Simulation summary

r2SCAN+rVV10 gives a neutral Li interstitial in LiBiO3 in R-3 (40-atom cell, from the pure elements) a defect formation enthalpy ΔH_f of -2.51 eV.
PBE+D3 gives the zinc-blende CdTe(110) surface (d_slab = 14.0 Å) a theoretical lowest direct bandgap of 1.152 eV. When bulk CdTe (zincblende, F-43m) is measured, the band gap is 1.43 eV (298 K).
DFT (LDA) gives the WTiO4(100) surface in I-4m2, tetragonal (d_slab = 5.9 Å) an E_vac − E_F of 4.62 eV.
DFT (r2SCAN) gives the Th2Ag(101) surface in I4/mcm, tetragonal (d_slab = 9.1 Å) an average DOS within approximately ±0.2 eV of the Fermi level of 1.252 states/eV per atom.
DFT (r2SCAN) predicts that the ThCl4(110) surface in I4_1/amd, tetragonal (d_slab = 9.0 Å) has a ⟨d_NN⟩ of 2.691 Å, a film thickness t from the outermost nuclear positions of 9.207 Å and a closest atom–atom distance of 2.548 Å.
DFT (r2SCAN) predicts that a sheet of TaNbMo2S8 has a theoretical bandgap of 0.00 eV.
HSEsol gives the Si-I(111) surface (slab thickness 15.7 Å, H-passivated) an ionization energy of 5.14 eV.
rigid-ion Morse (force field) predicts that cubic BaTiO3 in Pm-3m has a V/N of 12.8 Å3/atom. In the lab, it shows a volume of 12.86 Å³/atom (diffraction).
DFT (PBE) predicts that Cu incorporated on the Au sublattice in B2 MgAu in Pm-3m, cubic (site fraction 1/16) (remark: doubtful) has a substitution energy E_sub of 1.00 eV.
DFT (PBEsol) predicts that Pb incorporated on the Bi sublattice (site 2 of 3) in a sheet of Bi3SbS6 (site fraction 1/6) (remark: doubtful) has an E_vac − E_F of 6.03 eV.
DFT (PBE) gives the Mg2CaSn2S5(100) surface in I4/mmm, tetragonal (d_slab = 8.0 Å) a surface energy γ of 0.33 J/m2.
WC predicts that a neutral Rh-site vacancy in CaRh2 in Fd-3m, cubic (24-atom supercell) has an average DOS within approximately ±0.4 eV of the Fermi level of 0.947 states/eV per atom.
DFT (PBEsol) gives a two-dimensional (2D) nanosheet of Al2PN an electron affinity χ of 3.76 eV.
rSCAN gives a two-dimensional (2D) nanosheet of 3R-TaS2 (2-layer) an E_vac − E_F of 6.13 eV. When TaS2 (P63/mmc) is measured, the work function is 5.6 eV.
PET-OMat-S (machine-learned potential) predicts that Cd3Zn3Se3Te2S in Cm, monoclinic has a bulk modulus K of 46 GPa.
DFT (PBEsol) predicts that Nb3InN4 in Pm-3m, cubic has a mass per unit volume of 8.433 g/cm3, a ⟨d_NN⟩ of 2.228 Å, a lattice constant a of 4.457 Å, a mean In–neighbor distance (6 nearest neighbors) of 2.228 Å and a mean Nb–neighbor distance (6 nearest neighbors) of 2.228 Å.
DFT (PBE) gives Co2PtPdNi8 in Pm, monoclinic an average DOS within approximately ±0.4 eV of the Fermi level of 1.416 states/eV per atom, a spin polarization near E_F of -67.12 % and a largest on-site spin moment of 1.859 μB.
DFT (PBE) gives the PtCrSb2(10-10) surface in P-3m1, trigonal (d_slab = 14.3 Å) an average DOS within approximately ±0.2 eV of the Fermi level of 0.456 states/eV per atom, a spin polarization near E_F of 15.60 % and a largest on-site spin moment of 3.737 μB.
DFT (PBEsol) gives In incorporated on the Ag sublattice in AgAl in R-3m, rhombohedral (site fraction 1/16) a lattice constant a of 2.945 Å, a c lattice constant of 13.15 Å, a mean dopant–neighbour distance over the 12 closest atoms of 2.915 Å and a per-atom volume change ΔV/V_0 of 1.768 %.
DFT (PBE) gives the (10-10) surface of LiTlGe in P63mc (7.8 Å film) an average DOS within approximately ±0.2 eV of the Fermi level of 0.312 states/eV per atom.
DFT (PBE) predicts that the PdNiSi2(100) surface in Pmn2_1, orthorhombic (d_slab = 6.8 Å) (remark: doubtful: it includes the strain energy of another functional's geometry) has a surface energy γ of 1.54 J/m2.
vdW-DF-cx gives Zn2Al5 in C2/m, monoclinic (+1.5% in-plane biaxial strain, (001)-oriented (pseudocubic {311})) an average DOS within approximately ±0.4 eV of the Fermi level of 0.373 states/eV per atom.
DFT (LDA) gives the MgBi2O6(100) surface in P4_2/mnm, tetragonal (d_slab = 4.9 Å) (remark: doubtful: it includes the strain energy of another functional's geometry) a surface energy γ of 1.31 J/m2.
DFT (PBE) gives the (110) surface of B2 CoTi in Pm-3m (16.9 Å film) (remark: doubtful) a surface energy γ of 1.83 J/m2.